According to HSE06 hybrid DFT, a sheet of tungsten disulphide (WS2) has an electron affinity of 3.54 eV. According to r2SCAN meta-GGA, ordered Hf2.5Zr0.5N2 (Pm, No. 6) has a mean distance from Hf to its 3 nearest neighbours of 2.270 Å and a mean distance from Zr to its 3 nearest neighbours of 2.331 Å. At the vdW-DF-cx level, a sheet of TiHfN2Cl2 (P2_1/m, No. 11) (N = 2 layers) shows an electron affinity of 5.31 eV. According to DFT (PBEsol), the Hf-Ti-Au-Zn compound Hf3TiAuZn (Cm, No. 8) has a calculated band gap of 0.00 eV. According to r2SCAN meta-GGA, TiTaC2 (titanium tantalum carbide) (Pmmn, No. 59) has a lattice constant a of 3.115 Å, a lattice constant b of 4.402 Å and a lattice constant c of 6.215 Å. At the DFT (PBEsol) level, Sn_Ga in gallium(III) nitride (GaN) (1/18 substitution) shows a lattice constant a of 3.207 Å, a lattice constant c of 5.238 Å, a mean distance from the doped site to its 4 nearest neighbours of 2.087 Å and a change in volume per atom of 2.641 %. At the AM05 level, neutral H_i in low cristobalite (silicon dioxide) (periodic cell with 24 atoms) shows a net spin moment of the cell of 1 μB and a largest spin moment on one atom of 0.883 μB. At the SevenNet-l3i5 (machine-learned potential) level, Ag2NiSn (P4/nmm) (remark: doubtful: it relaxed to a cell whose proportions differ from the given one's by over 8%) shows a shear modulus (Hill average) of 9.29 GPa, a Young's modulus (Hill average) of 26.93 GPa, an elastic constant C11 of 119.0 GPa, an elastic constant C12 of 76.79 GPa, an elastic constant C13 of 79.86 GPa and an elastic constant C33 of 96.75 GPa. Measurements on bulk GeO2 (rutile, P42/mnm) find a band gap of 4.68 eV (10 K, optical absorption). According to HSE06@PBE, a (100) slab of tetragonal germania (6.7 Å thick layer) has a calculated smallest direct gap of 3.896 eV. Measurements on bulk NiSi (Pnma) find a band gap of 0 eV (metallic, no gap). According to r2SCAN+rVV10, a (100) slab of nickel monosilicide (NiSi) (Pmmn, No. 59) (8.8 Å thick layer) has a calculated band gap of 0.00 eV. At the PET-OMat-S (machine-learned potential) level, a neutral W vacancy in C15 HfW2 (Fd-3m) (24-atom cell, W-rich) shows a defect formation energy of 3.42 eV. At the MACE-MPA-0 (machine-learned potential) level, Nb3As3I2Br (Cm, No. 8) shows an energy of formation of -0.33 eV/atom. According to DFT (PBEsol), a (100) slab of ordered Hf0.5Ti0.5Si (Pmn2_1, No. 31) (3.7 Å thick layer) has a work function of 4.21 eV. At the WC level, Cl substituting for S in a sheet of MoS2 (12.5% Cl) (remark: doubtful) shows a net spin moment of the cell of 0.393 μB and a largest spin moment on one atom of 0.100 μB. At the DFT-LDA level, GaAlInYO6 (R3, No. 146) (remark: doubtful: it includes the strain energy of another functional's geometry) shows an energy of formation of -2.87 eV/atom. Experiment gives the (111) surface of Rh (Fm-3m) a work function of 5.46 eV (single crystal, (111) face, recommended value from a review of measurements). At the DFT (PBEsol) level, a (111) slab of rhodium metal (Rh) (19.7 Å thick layer) shows a work function of 5.30 eV. According to DFT (PBE), the (11-20) surface of HfWVC3 (P3m1) (9.4 Å film) has a work function of 4.02 eV. Experiment gives PbS (Fm-3m) an ionisation energy of 5 eV (photoemission threshold). At the DFT-LDA level, the (001) surface of galena (PbS) (Fm-3m) (9.0 Å film) shows an ionization energy of 4.80 eV. At the PET-MAD-S 1.6 (machine-learned potential) level, the (11-20) surface of ScTaC2 (R-3m) (7.9 Å film) shows a surface energy of 3.39 J/m2. According to EAM (force field), a (010) slab of Cu-Al compound Cu2Al3 (C2/m, No. 12) (8.7 Å thick layer) has a surface energy of 1.39 J/m2. At the optB88-vdW level, WMoO6 (Pm) (remark: doubtful: it includes the strain energy of another functional's geometry) shows an energy of formation of -2.23 eV/atom. According to DFT-LDA, the (110) surface of cubic BAs (F-43m) (5.1 Å film) has a work function of 5.61 eV. According to MACE-MPA-0 (machine-learned potential), TiZrSnHfS8 (P2/m, No. 10) (remark: doubtful: it includes the strain energy of another functional's geometry) has an energy of mixing from Hf2ZrTiS8 and Sn2ZrTiS8 in the P2/m structure of -5.044 meV/atom. At the revTPSS level, a (10-10) slab of Sc2GaN3 (scandium gallium nitride) (P-3m1, No. 164) (8.2 Å thick layer) (remark: doubtful: it includes the strain energy of another functional's geometry) shows a surface energy of 2.87 J/m2.